Computed values

Crystal & Space group & Theory & Result & lab value \\
\hline
Rb4CuCd3F12 & I4/mmm & DFT-HSE06 & theoretical bandgap 4.02 eV & - \\
monoclinic C$_6$H$_{11}$NO$_2$ & P2$_1$/c, monoclinic & r²SCAN+rVV10 & theoretical bandgap 5.22 eV & - \\
orthorhombic LaO$_2$ScSe & Cmcm, orthorhombic & DFT-r2SCAN & m$_e$* along a 0.95 m0; electron m* (∥ c) 1.0 m0; b-axis electron effective mass 4.3 m0 & - \\
orthorhombic OSc$_2$Sn & Pnma, orthorhombic & DFT-r2SCAN & shortest Sc–O bond length 2.01 Å; shortest Sc–Sn bond length 3.00 Å & - \\
CsInUBr6 & P-31c & r²SCAN+U & valence-band effective DOS at 300 K 1.4e+20 per cm³; energy separation to the next valence band of the same spin 0.00 eV; energy separation between the spin-up and spin-down valence-band maxima 0.20 eV & - \\
rhombohedral BaF$_6$Ge & R$\bar{3}$, rhombohedral & DFT-r2SCAN & volume 13.6 Å3/atom & BaF6Ge (R-3m): volume 13.63 Å³/atom (diffraction) \\
HgS & Fddd & DFT-HSE06 & theoretical bandgap 1.25 eV & HgS (phase not stated): band gap 2.0 eV (pigment vermilion) \\
SrAlSi & I41md & DFT-r2SCAN & shortest Al–Si bond length 2.47 Å; shortest Sr–Si bond length 3.32 Å & - \\
YPd4Sn12 & Im-3 & DFT-r2SCAN & electron occupation of the 5p subshell per tin atom 2.5; centre of gravity of the occupied Sn 5p states with respect to the Fermi energy -2.88 eV & - \\
cubic AsCe & Fm$\bar{3}$m, cubic & r²SCAN+rVV10 & ε$_2$ at 3 eV excluding the intraband (Drude) term 10; ε$_2$ at 5 eV excluding the intraband (Drude) term 8.4 & - \\
orthorhombic B$_4$MoV & Immm, orthorhombic & DFT-r2SCAN & reflectivity for light of wavelength 450 nm 53 %; reflectivity for light of wavelength 550 nm 67 %; reflectivity for light of wavelength 633 nm 74 %; reflectivity for light of wavelength 650 nm 75 % & - \\
cubic MoRh$_7$ & Fm$\bar{3}$m, cubic & DFT-r2SCAN & shear modulus 165 GPa; E-modulus 416 GPa; Poisson coefficient 0.26; crystal density 12.2 g cm⁻³; bulk modulus −V(∂P/∂V) 287 GPa; universal elastic anisotropy index 0.30 & - \\